DFT results

GaAl5P4As2 (space group Cm) (-1% biaxial strain in the (001) plane) was studied in GFN1-xTB (tight binding), where its V/N equals 21 Å3/atom.
Within r2SCAN+D3(BJ), C4H6Cl10Si4 (space group P-1) (at 4 GPa) is found to have an a-axis lattice constant of 5.746 Å, a unit-cell parameter b of 7.652 Å, a c lattice constant of 8.479 Å, a density of 2.357 g/cc, a ⟨dNN⟩ of 1.607 Å and a min. H–1NN distance of 1.091 Å. Experimentally, C4H6Cl10Si4 (P-1) has a = 6.19, b = 8.397, c = 9.041 Å (single crystal, 293 K, single-crystal X-ray diffraction, on the paper's own axes).
Within PBEsol+SOC, SrNiHgGa₂ (space group P4/mmm) is found to have a density of electronic states g(E) within roughly 0.2 eV on either side of the Fermi level of 0.553 states/eV per atom.
Within HSE06 hybrid DFT, NbMo₈ (space group I4/mmm) (biaxial ε∥ = +0.5%, (001) plane) is found to have a calculated E_gap of 0.0 eV.
Within sX-LDA, Cs₃K₂AgSb₂ (space group R3̄m) (biaxial ε∥ = -1.2%, (101̄0) plane) is found to have a calculated minimum direct energy gap of 1.422 eV.
Within DFT (PBEsol), Cs₂TlAlCl₆ (space group Fm3̄m) (biaxial ε∥ = +1.5%, (111) plane) is found to have a V/N of 31 Å3/atom.
Tl4CdHgSi2S8 (space group P-42m) was studied in vdW-DF-cx, where its me* equals 0.42 m0.
Within PBEsol+DMFT, Mn₃AgAl₄ (space group Pmmm) is found to have a largest screened d-shell local moment in the paramagnetic phase of 1.829 μB, a maximum equal-time d-shell moment of 2.520 μB and a m*/m_band of 3.631.
Within r2SCAN meta-GGA, CrV₂S₄ (space group P1̄) (remark: doubtful) is found to have a largest on-site spin moment of 2.583 μB.
Pd₃Au₃In₂ (space group Pmmm) (-1.5% [001] uniaxial strain) was studied in r2SCAN meta-GGA (remark: doubtful: the k-mesh, or the interpolation on it, may be too coarse), where its density of electronic states g(E) within roughly 0.2 eV on either side of the Fermi level equals 0.365 states/eV per atom.
Within LDA+U, MgCdZn₂O₄ (space group R3m) (-1% [0001] uniaxial strain) is found to have a calculated E_gap of 0.7 eV.
Hf₃MnPd₁₂ (space group P4/mmm) (+3% shear deformation between [001] and [110]) was studied in HSE06 hybrid DFT (remark: doubtful: the result may have an error that comes from the set-up or the analysis), where its largest on-site spin moment equals 4.562 μB.
CeAs₅ (space group P2₁/m) (3 GPa) was studied in DFT (PBEsol), where its V/N equals 21 Å3/atom.
VCoCd2 (space group P4/mmm) was studied in MACE-MPA-0 (machine-learned potential), where its GH equals 43.37 GPa, its Young's modulus E in the Hill approximation equals 114.7 GPa, its maximum zone-centre phonon frequency ω_max of the modelled cell equals 241.4 cm⁻¹, its ν_VRH equals 0.322, its vL (polycrystal) equals 4.415 km s⁻¹ and its shear sound speed (polycrystalline) equals 2.264 km s⁻¹.
TiMoCo₁₀ (space group R3̄) was studied in SevenNet-l3i5 (machine-learned potential), where its GH equals 66.82 GPa, its Young's modulus E in the Hill approximation equals 179.9 GPa, its elastic stiffness constant C11 equals 296.8 GPa, its elastic stiffness constant C12 equals 182.3 GPa, its elastic stiffness constant C13 equals 117.3 GPa and its elastic stiffness constant C33 equals 328.9 GPa.
SrCu2O3 (space group Pmmn) was studied in DFT-LDA, where its density of electronic states g(E) within roughly 0.4 eV on either side of the Fermi level equals 0.304 states/eV per atom.
WOs2Ga (space group P4/mmm) was studied in vdW-DF3-opt1 (remark: doubtful: it includes the strain energy of another functional's geometry), where its ΔHf equals 0.0 eV/atom.
Within r2SCAN meta-GGA, Mo₃Sb (space group Pm3̄n) is found to have an a-axis lattice constant of 5.095 Å, a density of 10.29 g/cc, a ⟨dNN⟩ of 2.623 Å, a min. Sb–1NN distance of 2.848 Å and a longest Sb–neighbour distance in the first coordination sphere of 2.848 Å.
SrMg₄O₅ (space group C2/m) (biaxial ε∥ = +4.5%, (001) plane) was studied in rigid-ion Morse (force field), where its E_strain equals 24.07 meV atom⁻¹ and its mean in-plane stress σ∥ (positive = tensile) equals 7.046 GPa.
Within LDA (VWN), 3R-MoSe2 (space group R3m) (+2% uniaxial strain along [0001]) is found to have a calculated minimum direct energy gap of 1.579 eV. Experiment gives unstrained MoSe2 (P63/mmc) a smallest direct gap of 1.42 eV (bulk).
Within r2SCAN+rVV10+SOC, CdNi₂Br₆ (space group P3̄1m) is found to have a largest on-site spin moment of 1.518 μB and a largest single-atom μ_orb (magnitude) of 0.070 μB.
Y2MnNi4Sb3 (space group P-4m2) was studied in r2SCAN meta-GGA, where its density of electronic states g(E) within roughly 0.2 eV on either side of the Fermi level equals 0.522 states/eV per atom, its spin polarization near EF equals 6.63 % and its largest on-site spin moment equals 3.920 μB.
Cu₃I₂ClBr₆ (space group C2/m) (keeping the Ag₃I₂ClBr₆ lattice) was studied in HSE06 hybrid DFT, where its calculated minimum direct energy gap equals 0.751 eV.
PdS₂ (space group Pnnm) was studied in mBEEF, where its V/N equals 18 Å3/atom. Experimentally, PdS2 (Pbca) has a volume of 18.99 Å³/atom (diffraction).
PtPd₂Ga (space group P4/mmm) was studied in HSE06 hybrid DFT (remark: doubtful: it includes the strain energy of another functional's geometry), where its ΔHf equals -0.6 eV/atom.
Pt3Ni3Cd2 (space group Pmmm) was studied in PBEsol+DMFT, where its largest screened d-shell local moment in the paramagnetic phase equals 0.535 μB, its maximum equal-time d-shell moment equals 1.031 μB and its m*/m_band equals 2.555.
Within DFT (PBEsol), Fe₇InN₂ (space group Fm3̄m) is found to have a V/N of 11 Å3/atom.
Within HSE06+D3(BJ), TeO₂ (space group C2/c) is found to have a calculated E_gap of 3.8 eV. As measured, TeO2 (P41212) has an optical gap of 3.69 eV (from a Tauc plot for an indirect gap, at room temperature, by diffuse reflectance, on a powder).
Within r2SCAN meta-GGA, Mg₄Sn₃GeSb₈ (space group P1) is found to have a reciprocal of the direction-averaged inverse hole effective mass of 0.176 m0.
Y2BiO2 (space group I4/mmm) (at 7.5 GPa) was studied in PET-OMAD-S (machine-learned potential), where its V/N equals 18 Å3/atom.
Within MACE-MPA-0 (machine-learned potential), Ti₂SiCrC₄ (space group P3m1) (remark: without LO-TO splitting) is found to have a highest-frequency Γ mode without LO–TO splitting of 615 cm⁻¹.
Ca₄Zn₂As₂BiSb (space group Cm) was studied in r2SCAN meta-GGA, where its ΔHf equals -1.0 eV/atom.